DFT results

RuNi2Ga (Fm-3m); vdW-DF; mean atomic volume: 13.2 A^3/atom
YLuRu$_6$C$_4$ (P6/mmm); PBEsol; mean atomic volume: 12.2 A^3/atom
CdZnO$_2$ (Pmc2$_1$), +1% uniaxial strain along [001]; RPBE; mean atomic volume: 15.0 A^3/atom
Sr3Zr3In2N2 (P-4m2), -2.4% biaxial strain in the (001) plane; PBEsol; mean atomic volume: 21.1 A^3/atom
cobalt (Co) (Fd$\bar{3}$m); MACE-MPA-0 (machine-learned potential); mean atomic volume: 11.5 A^3/atom [lab value: Co (Fm-3m): volume = 11.13 Å³/atom (291 K, diffraction)]
Hf$_5$Nb$_3$ (Pm), at 15 GPa; PET-MAD-S 1.6 (machine-learned potential); mean atomic volume: 18.4 A^3/atom
orthorhombic tridymite (silica) (C222$_1$); r2SCAN; mean atomic volume: 14.9 A^3/atom [lab value: volume = 15.08 Å³/atom (diffraction)]
Ga2TeSe (R3m); PBEsol+D3; mean atomic volume: 26.9 A^3/atom
stannite copper cadmium germanium selenide, -1.2% biaxial strain in the (001) plane; PBEsol; mean atomic volume: 22.5 A^3/atom
Na$_2$CaH$_2$Cl$_2$ (P4/mmm); LDA; mean atomic volume: 21.6 A^3/atom
Hf$_2$ZrN$_2$ (R$\bar{3}$m); PBE; mean atomic volume: 14.2 A^3/atom
cuprite cuprous oxide, +1.2% biaxial strain in the (001) plane; AM05; mean atomic volume: 12.7 A^3/atom [lab value: unstrained Cu2O (Pn-3m): volume = 12.96 Å³/atom (diffraction)]